First-principles data

the study of a defect (r²SCAN+rVV10, along one configuration coordinate) predicts that C on N's site in Ga2AlN3 [Cmc21] has a total Huang-Rhys (HR) factor of the defect centre of 8.8 and an acceptor-related photoluminescence bandwidth (room temperature) of 0.50 eV.

r²SCAN+rVV10 predicts that Be₁₂Hf₁₃Te₁₂ [No. 59] has an atomic volume of 20.5 Å³ per atom.

r2SCAN gives NiGa₄(103) surface [No. 139] (NM calculation) a surface energy of 0.92 J/m2.

HSE06 gives SnGeO4 [Cmmm] a computed smallest direct gap of 3.06 eV, a computed E_gap with SO coupling of 3.06 eV, a crystallographic density Dx of 6.66 g/cc and a formation energy ΔEcp relative to the most competing phases of 51 meV atom⁻¹.

a search for surface states (r²SCAN) gives SrGa₄O₇ [No. 176] (remark: may differ on a face or cut of like energy) a surface band gap (semilocal DFT) of 3.43 eV.

r2SCAN gives LuRu₂Si₂ [No. 139] a transport spin polarisation Pt (negative for minority spin) of 0.00 %, a smallest principal value of the plasma frequency tensor of 4.35 eV, a largest principal plasma frequency of 5.39 eV, a ρλ product of 13.1 10⁻¹⁶ Ω m², a ρ0λ along the optimal transport axis of 10.0 10⁻¹⁶ Ω m² and a ρ × λ (worst-case axis) of 15.5 10⁻¹⁶ Ω m².

r2SCAN predicts that LiCu5Pt6O12 [P2/m] has a largest atom-resolved magnetic moment of 0.57 Bohr magnetons, a magnetization of 0.03 T, an absolute spin polarisation at the Fermi level of 15 % and an energy change from FM to the most stable non-FM ordering of -19 meV per magnetic atom.

r2SCAN predicts that Hf₂SiSe₂ [No. 166] has an atomic volume of 23.2 Å³ per atom.

r2SCAN predicts that Li3Fe3Ga2Se8 [P-4] has a modulus of rigidity of 18 GPa and an elastic modulus (E) of 48 GPa.

r2SCAN predicts that Na₂₂Ge₈Se₇ [No. 147] has a magnetization M of 0.00 Bohr magnetons per atom.

r2SCAN gives Ba₂NbVRe₂O₁₄ [No. 146] a crystallographic density Dx of 5.59 g/cc, a formation energy ΔEcp relative to the most competing phases of 78 meV atom⁻¹ and a cohesive energy Ec of 5.98 eV atom⁻¹.

r²SCAN+U predicts that MnTi3O8 [C2/m] has a surface energy weighted by Wulff facet area fractions of 0.61 J/m2, a Wulff area ratio A_{hkl}/A_total for the dominant form of 38 %, a flatness of the equilibrium crystal habit of 1.05, a crystal elongation from the Wulff construction of 2.17, a sphericity of the equilibrium crystal shape of 0.81 and a formation energy of a 5 nm nanoparticle of -2.809 eV atom⁻¹.

r2SCAN gives Ni8Pt8B [I4/mmm] a modulus of rigidity of 86 GPa and an elastic modulus (E) of 230 GPa.

HSE06 (on a learned potential's structures, which DFT didn't relax again where its forces were small, with any size correction from that potential's own relaxations, and in HSE06's lattice) predicts that normal spinel Mg₂TiO₄ (ion: H, by: interstitial, directions: 1) has a HSE06-calculated migration energy Em of H_i along the easiest route of 0.19 eV.

r2SCAN gives a neutral missing O atom (VO) in Nb₂Mo₂O₁₁ [No. 31] (O-rich regime) a formation energy of 2.65 eV.

r2SCAN gives LuZr₂TaPbC₃ [No. 186] a modulus of rigidity of 101 GPa and an elastic modulus (E) of 249 GPa.

r²SCAN+rVV10 gives the (0001) surface of TlAsO3 [R-3] an ionisation energy I at the semilocal level of 5.22 eV and an electron affinity Eea calculated with a semilocal XC functional of 2.43 eV.

HSE06 predicts that NaNiVO₄ [No. 74] has a computed smallest direct gap of 4.43 eV.

r²SCAN+U+rVV10 predicts that Fe17O18 [P-1] has a crystallographic density Dx of 5.73 g/cc and a formation energy ΔEcp relative to the most competing phases of 22 meV atom⁻¹.

r²SCAN+rVV10 predicts that In₄ZrS₈ [No. 160] has a crystallographic density Dx of 4.41 g/cc, a formation energy ΔEcp relative to the most competing phases of 32 meV atom⁻¹ and a cohesive energy Ec of 4.14 eV atom⁻¹.

G₀W₀@r²SCAN (with r²SCAN's spin-orbit coupling added) gives Li₂(NH₃)₂Te [No. 164] a minimum vertical band gap from one-shot GW with spin-orbit coupling of 2.71 eV and a computed direct QP gap minus fundamental QP gap (G_0W_0, SOC included) of 0.00 eV.

r2SCAN gives ScWO₄Cl [No. 129] a computed band-gap energy of 3.97 eV.

r²SCAN+U gives LiFeAs2O7 [C2] (element: O, face: (1 3 2)) a surface oxygen vacancy formation energy of 0.77 eV.

r2SCAN gives Sc6UN8 [Fm-3m] a computed smallest direct gap of 0.95 eV.

r2SCAN predicts that K₂BeS₂ [No. 72] has a self-trapping energy EST of a hole of 0.31 eV and a self-trapped hole level depth of 1.37 eV.

r2SCAN predicts that Si₅O(AsO₄)₆ [No. 148] has an E_f of -1.93 eV atom⁻¹.

r2SCAN predicts that TlLaSi₂O₆ [No. 15] has a magnetization M of 0.00 Bohr magnetons per atom.

r2SCAN predicts that BaIrO₃ [No. 185] has an atomic volume of 14.9 Å³ per atom. Experimentally, BaIrO3 (Pm-3m) has a volume of 13.79 Å³/atom (diffraction).

r2SCAN predicts that Zn4B6O13 [I-43m] has an atomic volume of 9.1 Å³ per atom. Experiment gives it a volume of 9.07 Å³/atom (20 K, diffraction).

r2SCAN gives a neutral missing Se atom (VSe) in TlCu₂Se₂ [No. 139] (Se-rich regime) a formation energy of 1.58 eV.

the study of a defect (r²SCAN, along one configuration coordinate) predicts that Pd on Ag's site in RbAgMgSnO4 [P21/c] has a full width at half maximum of the defect emission at room temperature of 0.36 eV and a total Huang-Rhys (HR) factor of the defect centre of 4.2.

HSE06 gives SrZrW₂N₆ [No. 15] a computed band-gap energy of 2.81 eV.